Simulation summary

| compound | space group | system | method | remark | result | measured |
|---|---|---|---|---|---|---|
| Ca2AuGa3 | Cm | - | PET-OMat-S (machine-learned potential) | - | volume per atom 21.8 Å^3/atom | - |
| La4N3 | I4/mmm | - | SevenNet-0 (machine-learned potential) | - | volume per atom 21.2 Å^3/atom | - |
| RbNaTe | P4/nmm | - | PET-OMat-S (machine-learned potential) | without LO-TO splitting | ω_max(Γ) 171 cm-1 | - |
| MoPt5 | P-62m | - | PET-OMAD-S (machine-learned potential) | without LO-TO splitting | ω_max(Γ) 192 cm-1 | - |
| cubic BeHg3S4 | P-43m, No. 215 | - | WC | doubtful: it includes the strain energy of another functional's geometry | formation energy from the elements -0.37 eV per atom | - |
| tetragonal CdPbAs2 | P-4m2, No. 115 | constrained to the CdSnAs2 lattice | r2SCAN meta-GGA | - | density of states N(E) averaged over approximately E_F ± 0.2 eV 0.097 states/eV per atom | - |
| trigonal CrGa2Se4 | P-3m1, No. 164 | constrained to the CrGa2S4 lattice | r²SCAN+rVV10 | - | density of states N(E) averaged over approximately E_F ± 0.2 eV 0.396 states/eV per atom; spin polarisation in the vicinity of the Fermi level 69.61 %; maximum local spin moment 3.406 μB | - |
| cubic NaMgSb | F-43m, No. 216 | - | DFT (PBEsol) | doubtful | average ε_∞ 9.619; mean long-wavelength refractive index 3.102 | - |
| tetragonal rubidium oxide (Rb2O) | P42/mnm, No. 136 | - | DFT-LDA | - | lowest q = 0 optical phonon frequency ν_opt (minus sign if imaginary) -35.22 cm-1 | - |
| AgCuMgSnTe4 | I-4 | +2% uniaxial strain along [001] | GW (G0W0@HSE06) | - | theoretical electronic band gap 0.85 eV | - |
| cubic BaMg3Te4 | Pm-3m, No. 221 | - | DFT (PBEsol) | - | shear modulus (VRH average) 21.67 GPa; E_VRH 55.32 GPa; highest Γ-point phonon frequency of the simulation cell 188.9 cm-1; ν_VRH 0.276; longitudinal wave velocity of the polycrystalline aggregate 3.822 km/s; shear sound speed (polycrystalline) 2.124 km/s | - |
| cubic HfVF6 | Fm-3m, No. 225 | - | r2SCAN meta-GGA | - | volume per atom 16.8 Å^3/atom | volume = 16.25 Å³/atom (diffraction) |
| cubic beryllium oxide (BeO) | F-43m, No. 216 | +3% isotropic strain within the (001) plane | DFT (PBEsol) | - | lowest q = 0 optical phonon frequency ν_opt (minus sign if imaginary) 677.0 cm-1; average ε_∞ 3.150; direction-averaged lattice contribution to the thermal conductivity at 300 K 351.9 W/(m·K); lattice thermal conductivity κ_⊥ (normal to c) at 300 K 353.4 W/(m·K); c-axis lattice thermal conductivity at 300 K 348.8 W/(m·K); orientation-averaged phonon thermal conductivity at 300 K for isotopically pure material 360.5 W/(m·K) | unstrained BeO (P63mc): electronic permittivity = 2.95 (square of refractive index); unstrained BeO (alpha, P63mc): thermal conductivity = 2.72 W/(cm K) (300 K); unstrained BeO (bromellite, P63mc): thermal conductivity = 370 W/(m K) (in the basal plane); unstrained BeO (wurtzite, P63mc): thermal conductivity = 250 W/(m K) (ceramic) |
| Al3B2P3As2 | R3m | +0.75% biaxial strain in the (0001) plane | r2SCAN meta-GGA | - | lowest q = 0 optical phonon frequency ν_opt (minus sign if imaginary) 70.61 cm-1 | - |
| rhombohedral RbLi2BiBr6 | R-3, No. 148 | - | HSE06 hybrid DFT | - | theoretical electronic band gap 4.23 eV | - |
| A15 V3Pd | Pm-3n, No. 223 | - | optPBE-vdW | without LO-TO splitting | ω_max(Γ) 256 cm-1 | - |
| RbAuSe2 | P4/mbm | - | mTASK | - | orientationally averaged effective hole mass (harmonic average) 3.728 m_0 | - |
| A15 Mo3Ir | - | +2% uniaxial strain parallel to [111] | DFT (PBEsol) | - | lowest q = 0 optical phonon frequency ν_opt (minus sign if imaginary) 85.31 cm-1 | - |
| cubic titanium orthosilicate (TiSiO4) | F-43m, No. 216 | - | MACE-MPA-0 (machine-learned potential) | - | longitudinal wave velocity of the polycrystalline aggregate 8.711 km/s; shear sound speed (polycrystalline) 3.796 km/s; Debye temperature derived from elastic moduli 463.5 K | - |
| monoclinic yttrium(III) selenide (Y2Se3) | C2/m, No. 12 | +1.5% isotropic strain within the (001) plane | SCAN0 | - | theoretical minimum direct band gap 3.484 eV | - |
| Ti2TaN3 | I4/mmm | - | LAK | - | theoretical electronic band gap 0.00 eV | - |
| Rb2ZrCl6 | P-3m1 | - | GW (G0W0@HSE06) | - | theoretical minimum direct band gap 6.640 eV | - |
| trigonal GaAl5PAs5 | P3m1, No. 156 | - | HSE06 hybrid DFT | - | theoretical minimum direct band gap 2.090 eV | - |
| tetragonal Ca6MgCd3In2 | I4mm, No. 107 | - | r2SCAN meta-GGA | without LO-TO splitting | ω_max(Γ) 209 cm-1 | - |